DFT results

## GaAlN2 (Pmc21), -3% uniaxial strain along [010]
DFT (r2SCAN) results
electron effective mass: 0.26 m_e

## SbGaSe2Te, sheet, -0.5% biaxial strain in its plane
PW91 results
remark: doubtful: the gap is so narrow that the bands may be crossed or inverted
theoretical band gap: 0.11 eV

## Nb$_{2}$O$_{5}$ (C2/m)
PET-OMat-S (machine-learned potential) results
volume: 18.9 Å³/atom
experiment: Nb2O5 (C2/c): volume = 11.91 Å³/atom (diffraction)

## ordered Cd$_{0.5}$Zn$_{0.5}$O (Cm)
r²SCAN0 results
theoretical band gap: 2.42 eV

## Bi2Sb4Se6Te3, sheet, -2.4% biaxial strain in its plane
HSE06@PBE results
ionization potential: 5.73 eV

## GaB3P4 (P-43m)
AM05 results
shear modulus (Hill average): 112.0 GPa
Young's modulus (Hill average): 264.3 GPa
elastic constant C11: 257.1 GPa
elastic constant C12: 78.19 GPa
elastic constant C44: 130.1 GPa

## CsMnAs$_{2}$Te$_{7}$ (C2)
BLYP results
theoretical band gap: 0.00 eV

## BiScO$_{3}$ (Pmm2)
SevenNet-0+D3(BJ) (machine-learned potential) results
formation energy: -2.35 eV/atom

## La$_{2}$OSe$_{2}$ (P2$_{1}$/c), -1.6% (001) biaxial strain
DFT (PBEsol) results
lattice constant a: 8.739 Å
lattice constant b: 7.277 Å
lattice constant c: 7.463 Å
density: 6.411 g/cm³
mean distance to the nearest neighbour: 2.616 Å
shortest distance from La to its first shell of neighbours: 2.375 Å

## WTaO$_{4}$ (Pmn2$_{1}$), under 12 GPa pressure
DFT (PBE) results
density of states within about 0.4 eV of the Fermi level: 0.211 states/eV per atom
enthalpy relative to the I-4m2 structure: 1.17 meV/atom

## Fe5Co4Ni (P4/mmm)
DFT (PBEsol) results
remark: doubtful
density of states within about 0.2 eV of the Fermi level: 0.948 states/eV per atom
spin polarisation near the Fermi level: -69.82 %

## TaNiAl$_{2}$ (I4/mmm)
DFT (r2SCAN) results
volume: 14.4 Å³/atom

## TiVGe$_{2}$ (Pmmm)
DFT (PBE) results
density of states within about 0.2 eV of the Fermi level: 0.748 states/eV per atom

## ordered GaSb$_{0.5}$As$_{0.5}$ (Pmm2), (001)-plane biaxial strain: +2%, cell clamped out of plane
DFT (PBE) results
energy relative to the unstrained cell: 7.126 meV/atom
mean in-plane stress, positive in tension: 2.165 GPa

## CsY$_{2}$CAs (P4mm), -0.5% (001) biaxial strain
PET-MAD-S 1.6 (machine-learned potential) results
volume: 34.6 Å³/atom

## Li$_{3}$Ag$_{3}$PAs (P3m1), under 20 GPa pressure
DFT (PBEsol) results
lattice constant a: 4.093 Å
lattice constant c: 7.222 Å
density: 7.135 g/cm³
mean distance to the nearest neighbour: 2.338 Å
shortest distance from Li to its first shell of neighbours: 2.263 Å
longest distance from Li to its first shell of neighbours: 2.659 Å

## HfSnO$_{4}$ (P$\bar{3}$m1), (0001)-plane biaxial strain: +2%, cell clamped out of plane
PBE+D3(BJ) results
mean distance to the nearest neighbour: 2.128 Å
shortest distance from Sn to its first shell of neighbours: 2.138 Å
longest distance from Sn to its first shell of neighbours: 2.138 Å

## Ni3Sn2Sb2 (C2/m)
DFT (PBE) results
density of states within about 0.2 eV of the Fermi level: 0.448 states/eV per atom

## Ba$_{3}$Ti$_{2}$SnO$_{9}$ (Amm2)
LAK results
electron effective mass: 2.37 m_e

## CdAuP$_{3}$ (C2/m), -2% (010) biaxial strain
DFT (PBEsol) results
density of states at the Fermi level: 0.226 states/eV per atom
energy relative to the unstrained cell: 5.673 meV/atom
mean in-plane stress, positive in tension: -2.269 GPa

## GeSi$_{2}$N$_{4}$ (P2$_{1}$/m), +1.6% (001) biaxial strain
HSE06@PBE results
theoretical band gap: 4.77 eV

## KMgP (P4/nmm)
DFT (PBEsol) results
static dielectric constant: 11.3

## CuAl (Pm$\bar{3}$m)
PET-MAD-S 1.6 (machine-learned potential) results
volume: 12.9 Å³/atom
experiment: CuAl (C2/m): volume = 14.03 Å³/atom (diffraction)

## CoPt$_{3}$GeSi$_{3}$ (Pm), +0.75% [100] uniaxial strain
revPBE results
density of states within about 0.2 eV of the Fermi level: 0.300 states/eV per atom

## ordered ZnIn$_{0.5}$Al$_{1.5}$O$_{4}$ (Cm)
DFT (PBEsol) results
formation energy: -2.21 eV/atom

## Co$_{2}$AlO$_{4}$ (Fd$\bar{3}$m)
DFT (PBEsol) results
theoretical band gap: 0.00 eV

## Ti$_{2}$NbVN$_{4}$ (C2/m), +1.6% (100) biaxial strain
DFT (r2SCAN) results
lattice constant a: 9.904 Å
lattice constant b: 3.054 Å
lattice constant c: 5.291 Å
density: 6.235 g/cm³
mean distance to the nearest neighbour: 2.078 Å
shortest distance from Nb to its first shell of neighbours: 2.152 Å

## Ba$_{2}$Co$_{2}$Al (C2)
DFT (PBE) results
formation energy: 0.17 eV/atom

## KAsF$_{6}$ (R$\bar{3}$)
PET-MAD-S 1.6 (machine-learned potential) results
volume: 13.7 Å³/atom
experiment: volume = 14.17 Å³/atom (291 K, diffraction)

## ordered CuGa$_{1.5}$Al$_{1.5}$ (P$\bar{4}$m2)
DFT (PBEsol) results
lattice constant a: 3.890 Å
lattice constant c: 7.938 Å
density: 5.766 g/cm³
mean distance to the nearest neighbour: 2.751 Å
shortest distance from Al to its first shell of neighbours: 2.751 Å
longest distance from Al to its first shell of neighbours: 2.781 Å

## WCrGe$_{2}$Si$_{2}$ (Amm2), +1% (100) biaxial strain
DFT-LDA results
energy relative to the unstrained cell: 4.026 meV/atom
mean in-plane stress, positive in tension: 4.734 GPa

## Ti4CN3 (Pm-3m), at 7.5 GPa
DFT-LDA results
density of states within about 0.2 eV of the Fermi level: 0.350 states/eV per atom